We ran DFT (LDA) on a sheet of TiBr2 (space group C2/m) (4 layers) (remark: doubtful: the gap is so narrow that the bands may be crossed or inverted) and found that its computed band-gap energy is 0.14 eV.
We ran PET-MAD-S 1.6 (machine-learned potential) on the (110) surface plane of Ti3TaRu4 (space group P4/mmm, No. 123) (t_film = 4.3 Å) and found that its surface energy γ is 2.52 J m-2.
We ran PET-OMAD-S (machine-learned potential) on the (311) surface plane of L12 Pd3Cu (t_film = 11.5 Å) and found that its surface energy γ is 1.81 J m-2.
We ran r2SCAN+rVV10 on a P dopant on a N site (PN) (site 2 of 3) in Cr3N2 (space group C2/m, No. 12) (1 in every 18 substituted) (remark: doubtful) and found that its max. atomic spin moment m_s is 2.454 μ_B.
When LaAgOSe (space group P4/nmm, No. 129) is calculated with DFT-PBEsol, the elastic modulus C13 is 54.58 GPa, the elastic modulus C33 is 87.32 GPa, the elastic modulus C44 is 36.49 GPa, the Poisson's ratio (Voigt–Reuss–Hill average) is 0.287, the isotropic aggregate V_P is 4.169 km/s and the transverse wave speed c_T in a polycrystalline solid is 2.277 km/s.
We ran HSEsol on a sheet of germanium(II) sulfide (space group P3m1, No. 156) (3 monolayers) (remark: doubtful) and found that its EA is 5.76 eV. Experimentally, GeS (Pnma) has an electron affinity of 4.11 eV (photoemission ionisation energy minus band gap).
When MnCu3Al6 (space group P3m1, No. 156) is calculated with DFT-HSE06, the computed band-gap energy is 0.00 eV.
When a (001) film of MgYPd (~13 Å thick, indexed on the ordered crystal's axes, outermost Y replaced by Lu) is calculated with AM05, the average DOS within approximately ±0.2 eV of the Fermi level is 0.723 states/eV per atom.
When FeAl5 (space group I4/mcm, No. 140) is calculated with r2SCAN+rVV10, the average DOS within approximately ±0.4 eV of the Fermi level is 0.572 states/eV per atom.
When beta-TaNO is calculated with DFT-HSE06, the computed largest gap near E_F is 3.115 eV and the computed E_gap (HOMO-LUMO) is 3.115 eV. In experiments on it, the band gap is 2.4 eV.
When ZnAs4 (space group P21/c, No. 14) is calculated with DFT-PBEsol, the V/N is 21.4 Å3/atom.
When La2NiGa6 (space group Fm-3m, No. 225) is calculated with DFT-r2SCAN, the average DOS within approximately ±0.2 eV of the Fermi level is 0.302 states/eV per atom.
When the (001) surface plane of Zr6Zn5In (space group Immm, No. 71) (t_film = 19.6 Å) is calculated with r2SCAN+SOC, the average DOS within approximately ±0.2 eV of the Fermi level is 0.737 states/eV per atom.
When a Ge dopant on an As site (GeAs) in Cu5SnAs (space group P4/mmm, No. 123) (1 in every 4 substituted) is calculated with DFT-r2SCAN, the substitutional energy is 0.21 eV.
We ran WC on Hg3TeSe2 (space group Cmc21, No. 36) (remark: doubtful: it includes the strain energy of another functional's geometry) and found that its E_form is -0.19 eV/atom.
When half-Heusler VRuSb (space group F-43m, No. 216) is calculated with r2SCAN+rVV10, the computed direct gap E_g,dir is 1.298 eV.
We ran vdW-DF2 on a neutral Te vacancy (site 2 of 7) in CdHg6Te7 (space group R3m) (42-atom cell, from the pure elements) (remark: doubtful: it includes the strain energy of another functional's geometry) and found that its formation energy E_f is 0.29 eV.
When a neutral Ti vacancy (next to 4 O) in Ti8CO4 (space group P-4m2) (26-atom cell, from the pure elements) is calculated with DFT-HSE06 (remark: doubtful: it includes the strain energy of another functional's geometry), the formation energy E_f is 1.17 eV.
When a sheet of SnHgSe2 (space group R3m, No. 160) (3 monolayers) is calculated with SevenNet-l3i5+D3(BJ) (machine-learned potential), the cleavage energy is 0.38 J m-2.
When an Ir dopant on an In site (IrIn) (site 2 of 2) in γ-indium(II) selenide (1 in every 14 substituted) is calculated with rVV10, the substitutional energy is 2.73 eV.
We ran DFT-r2SCAN on the (10-10) surface of Ta2Ni3Al (space group P63/mmc) (4.2 Å film) and found that its average nearest-neighbor distance is 2.420 Å, its slab thickness between the outermost nuclei is 2.859 Å and its separation of the closest pair of atoms is 2.331 Å.
We ran DFT-r2SCAN on the (001) surface plane of Ta3GeSi5 (space group C2, No. 5) (t_film = 19.8 Å) and found that its average DOS within approximately ±0.2 eV of the Fermi level is 0.482 states/eV per atom.
When the (100) surface plane of LaRhGa (space group P4/nmm, No. 129) (t_film = 10.7 Å) is calculated with HSE12s, the work function φ is 3.20 eV.
We ran HISS on the (10-10) surface plane of rubidium nickel tribromide (space group P63/mmc, No. 194) (t_film = 12.5 Å) (remark: not the ground state) and found that its max. atomic spin moment m_s is 1.690 μ_B.
We ran HSEsol on FePdTe4 (space group P2/m, No. 10) and found that its max. atomic spin moment m_s is 1.583 μ_B.
We ran WC on the (100) surface plane of RbMgBi (space group P4/nmm, No. 129) (t_film = 9.9 Å) and found that its EA is 2.80 eV.
We ran PBEsol+D3(BJ) on P substituting for O (next to 1 Te) in gamma-TeO2 (space group P212121) (1 in 16) (remark: doubtful: it includes the strain energy of another functional's geometry) and found that its substitutional energy is 4.50 eV.
We ran HSEsol on HfZn3Al3 (space group R-3m, No. 166) and found that its computed band-gap energy is 0.00 eV.
We ran DFT-HSE06 on a Zn dopant on a Ga site (ZnGa) (site 1 of 2) in MnGa2S3Te (space group P1, No. 1) (1 in every 10 substituted) and found that its substitutional energy is 0.96 eV.
When an Au dopant on an Ir site (AuIr) (10-fold site) in ZrIrSn (space group P-62c, No. 190) (1 in every 12 substituted) is calculated with DFT-PBEsol, the average DOS within approximately ±0.4 eV of the Fermi level is 0.352 states/eV per atom.
When the (100) surface plane of Zr3W3N4 (space group C2, No. 5) (t_film = 3.9 Å) is calculated with DFT-r2SCAN, the computed band-gap energy is 0.00 eV.
We ran DFT-r2SCAN on Zr3C2O (space group C2/m, No. 12) and found that its separation of the closest pair of atoms is 2.276 Å.